Computed values

Within r2SCAN, tetragonal TaHfW3 (space group I4mm) is found to have a room-temperature resistivity of 12.1 μΩ cm.
trigonal Ta2Nb4C3 (space group P3m1) was studied in PBEsol, where its room-temperature resistivity equals 28.0 μΩ cm.
orthorhombic TiMo2Si6 (space group C222) was studied in PBEsol, where its room-temperature resistivity equals 68.2 μΩ cm.
Hf3CN2 (space group P-3m1) was studied in r2SCAN, where its room-temperature resistivity equals 14.1 μΩ cm.
Within r2SCAN, cubic Au2Al (space group Fm-3m) is found to have a room-temperature resistivity of 5.8 μΩ cm. In the lab, Au2Al (phase not stated) shows a resistivity of 13.1 μΩ cm.
cubic YAgCuIn (space group F-43m) (on the lattice of ScAgCuIn) was studied in r2SCAN, where its room-temperature resistivity equals 13.8 μΩ cm.
cubic YScAl4 (space group F-43m) was studied in r2SCAN, where its room-temperature resistivity equals 22.5 μΩ cm.
Within r2SCAN, orthorhombic Ta3TiW4 (space group Cmmm) is found to have a room-temperature resistivity of 11.9 μΩ cm.
Within r2SCAN, Zr3CuPtNiAl3 (space group P-6) is found to have a room-temperature resistivity of 52.9 μΩ cm.
Within r2SCAN, YHfAl (space group P4/nmm) is found to have a room-temperature resistivity of 77.0 μΩ cm.
tetragonal YCuNiB2C (space group I-4m2) was studied in r2SCAN, where its room-temperature resistivity equals 31.2 μΩ cm.
hexagonal TiRhGe (space group P63/mmc) was studied in r2SCAN, where its room-temperature resistivity equals 21.7 μΩ cm.
Within PBEsol, CaZrPt2Al (space group I-4m2) is found to have a room-temperature resistivity of 56.6 μΩ cm.
Within r2SCAN, CaZr2Pd2 (space group I4/mmm) is found to have a room-temperature resistivity of 25.8 μΩ cm.
rhombohedral HfNbC2 (space group R-3m) (+2% biaxial strain in the (11-20) plane) was studied in r2SCAN, where its room-temperature resistivity equals 27.6 μΩ cm.
orthorhombic TiMo2 (space group Cmmm) was studied in r2SCAN, where its room-temperature resistivity equals 18.8 μΩ cm.
tetragonal TiMoRh3Co3 (space group P-4m2) was studied in PBEsol, where its room-temperature resistivity equals 13.1 μΩ cm.
tetragonal W2Ru2CuAl3 (space group P4mm) was studied in r2SCAN, where its room-temperature resistivity equals 57.8 μΩ cm.
Within r2SCAN, hexagonal TiNbSnC (space group P-6m2) is found to have a room-temperature resistivity of 31.8 μΩ cm.
Within PBEsol, hexagonal ReO3 (space group P6322) is found to have a room-temperature resistivity of 14.6 μΩ cm. In experiments on ReO3 (Pm-3m), the resistivity is 6.95 μΩ cm (300 K).
Within r2SCAN, HfTiZnIn (space group P4mm) is found to have a room-temperature resistivity of 49.1 μΩ cm.
VTiWSi6 (space group P2) was studied in r2SCAN, where its room-temperature resistivity equals 39.0 μΩ cm.
Within r2SCAN, rhombohedral LaYPS (space group R3m) is found to have a room-temperature resistivity of 16.8 μΩ cm.
Within r2SCAN, orthorhombic Nb2IrCo5 (space group Amm2) is found to have a room-temperature resistivity of 14.2 μΩ cm.
Within PBEsol, YTiRh2 (space group P4/mmm) is found to have a room-temperature resistivity of 33.3 μΩ cm.
Within r2SCAN, W2AgCuAl8 (space group P312) is found to have a room-temperature resistivity of 128.0 μΩ cm.
orthorhombic Si7C (space group Amm2) (-3% biaxial strain in the (010) plane) was studied in r2SCAN (remark: doubtful), where its room-temperature resistivity equals 44.8 μΩ cm.
Within PBEsol, tetragonal Hf2WAg (space group P4/mmm) is found to have a room-temperature resistivity of 22.9 μΩ cm.
Within PBEsol, hexagonal Sc2ZnAl3 (space group P63/mmc) is found to have a room-temperature resistivity of 31.6 μΩ cm.
orthorhombic TiMoGe4 (space group F222) was studied in r2SCAN, where its room-temperature resistivity equals 58.3 μΩ cm.
Within r2SCAN, Ti2AlN MAX phase is found to have a room-temperature resistivity of 18.2 μΩ cm. In the lab, it shows a resistivity of 39 μΩ cm (295 K).
Within r2SCAN, Mg2TiCu (space group I4/mmm) is found to have a room-temperature resistivity of 40.7 μΩ cm.